First-principles data

Q: What does r2SCAN give for monoclinic Ga2ScLa2 [C2/m] (remark: metallic, and in good metals electrons carry most of the heat)?
A: The K/G is 1.95, the longitudinal wave velocity is 3.88 km s⁻¹, the transverse elastic wave velocity vt is 2.14 km s⁻¹, the average elastic wave velocity vm is 2.39 km s⁻¹, the Debye temperature θD is 236 K and the κ_min is 0.50 W/(m K).

Q: What does r2SCAN give for Ba3YBi2O9 [P-3m1]?
A: The shortest Bi–O distance is 2.10 Å, the shortest Y–O distance is 2.21 Å and the shortest Ba–O distance is 3.05 Å.

Task: estimate the r2SCAN result for Au [Fm-3m] (remark: metallic, and in good metals electrons carry most of the heat).
Answer: κel at 300 K from the Wiedemann–Franz relation 250 W/(m K), K/G 8.33, longitudinal wave velocity 3.10 km s⁻¹, transverse elastic wave velocity vt 1.00 km s⁻¹, average elastic wave velocity vm 1.13 km s⁻¹, Debye temperature θD 130 K and κ_min 0.42 W/(m K)
In the lab, it shows a longitudinal speed of sound of 3.24 km/s (approximate), a transverse speed of sound of 1200 m/s (293 K, hard-drawn), a mean speed of sound of 1.362 km/s (Debye average of CRC Handbook measured speeds) and a Debye temperature of 170 K (fcc, 298 K).

Task: estimate the r²SCAN + SOC result for orthorhombic PdCuSbSe3 [P212121].
Answer: r2SCAN-calculated gap including spin-orbit effects 0.49 eV

Q: What does r2SCAN give for Ba2CaBiO6 [Fm-3m]?
A: The interband ε2 at 0.5 eV is 7.0, the interband ε2 at 0.75 eV is 1.4, the interband ε2 at 1 eV is 0.56, the interband ε2 at 1.25 eV is 0.28, the interband ε2 at 1.5 eV is 0.50 and the interband ε2 at 2 eV is 0.03.

Q: What does r2SCAN give for tetragonal Mn2ZrSi2 [I4/mmm]?
A: The μ0M is 0.72 T and the spin polarisation P(EF) is -14 %.

Task: estimate the r²SCAN+rVV10 result for monoclinic ordered RbSe0.5S1.5 [C2/c].
Answer: energy separation ΔE to the next valence band 0.06 eV

Q: What does r²SCAN+rVV10 give for FrHTe [Amm2]?
A: The effective mass of holes in the a direction is 0.56 m₀, the hole effective mass along [001] is 2.6 m₀ and the b-axis hole effective mass is 3.2 m₀.